DFT results

monoclinic NaInAs in C2/m, monoclinic by DFT-HSE06 -> volume 27.0 Å³/atom
monoclinic Ti2TaMoCu2 in P2_1/m, monoclinic, superlattice, 2/2 stacking by SevenNet-l3i5 (machine-learned potential) -> volume 15.3 Å³/atom
monoclinic Cr2TiSe4 in C2/m, monoclinic by DFT-r2SCAN -> volume 20.3 Å³/atom
Sb2S2Te, sheet, bilayer, parallel stacking, S over Te by r2SCAN+D3(BJ) -> electron affinity (EA) 4.85 eV
monoclinic SnSi4C in Cm, monoclinic by DFT-r2SCAN (remark: doubtful: the k-mesh, or the interpolation on it, may be too coarse) -> density of states within about 0.4 eV of the Fermi energy 0.134 states/eV per atom
trigonal WMoAsPBr2 in P3m1, trigonal, superlattice, 2/2 stacking by SevenNet-0+D3(BJ) (machine-learned potential) (remark: doubtful: it relaxed to a cell whose proportions differ from the given one's by over 8%) -> heat of formation -0.39 eV/atom
cubic Al2NbVO8 in F-43m, cubic, superlattice, 1/1 stacking by DFT-r2SCAN -> heat of formation -2.82 eV/atom
hcp Y in P63/mmc by DFT-r2SCAN -> volume 33.5 Å³/atom; vs experiment: volume = 33.18 Å³/atom (diffraction)
trigonal NaLiB2C2 in P-3m1, trigonal, superlattice, 1/1 stacking by SevenNet-l3i5 (machine-learned potential) -> volume 8.7 Å³/atom
cubic TaRuCoAl in F-43m, cubic by DFT-HSE06 -> density of states within about 0.4 eV of the Fermi energy 0.239 states/eV per atom, spin polarization near the Fermi level 99.56 %, largest local spin magnetic moment μ_spin 1.472 Bohr magnetons
trigonal Ba2PtCuBiSb in P3m1, trigonal, superlattice, 2/2 stacking by PET-MAD-S 1.6 (machine-learned potential) -> volume 30.4 Å³/atom
tetragonal Zr2Co in I4/mmm, tetragonal by DFT-r2SCAN -> heat of formation -0.21 eV/atom; vs experiment: Zr2Co (I4/mcm): formation enthalpy = -79.3 kJ/mol (by direct synthesis calorimetry)
tetragonal HfZrCu2Sn4 in P4mm, tetragonal by TPSS -> density of states within about 0.4 eV of the Fermi energy 0.427 states/eV per atom
tetragonal AgAuIn4 in P4/mbm, tetragonal, superlattice, 2/2 stacking by DFT-PBEsol -> volume 21.7 Å³/atom
trigonal Sr2MnZnO2S2 in P3m1, trigonal by rSCAN -> total magnetic moment per atom 0.62 μB per atom
InSb2Se, sheet, bilayer, parallel stacking, Sb over In by HSE03 -> calculated energy gap 0.00 eV
zircon-type LuCrO4 by DFT-r2SCAN -> density of states within about 0.4 eV of the Fermi energy 0.346 states/eV per atom, spin polarization near the Fermi level 99.95 %, largest local spin magnetic moment μ_spin 1.032 Bohr magnetons
Zr2Nb2AlGa in P4/nmm, 2 + 2 superlattice by SG4 -> density of states within about 0.4 eV of the Fermi energy 0.839 states/eV per atom
orthorhombic W4B3C3 in Amm2, orthorhombic, superlattice, 1/1 stacking by DFT-HSE06 -> calculated energy gap 0.00 eV
ZnGeP2 in R3m by MACE-MPA-0 (machine-learned potential) -> heat of formation -0.16 eV/atom; vs experiment: ZnGeP2 (I-42d): formation enthalpy = -96.7 kJ/mol
cubic BP by GFN1-xTB (tight binding) -> volume 12.0 Å³/atom; vs experiment: volume = 11.77 Å³/atom (diffraction)
3R-TaS2 in R3m, rhombohedral by DFT-PBEsol -> density of states within about 0.4 eV of the Fermi energy 0.634 states/eV per atom
tetragonal SrGeN in P4/nmm, tetragonal by DFT-HSE06 -> bulk elastic modulus 70 GPa
rhombohedral Ca2Co3Pb in R-3m, rhombohedral by MACE-MPA-0 (machine-learned potential) -> volume 18.8 Å³/atom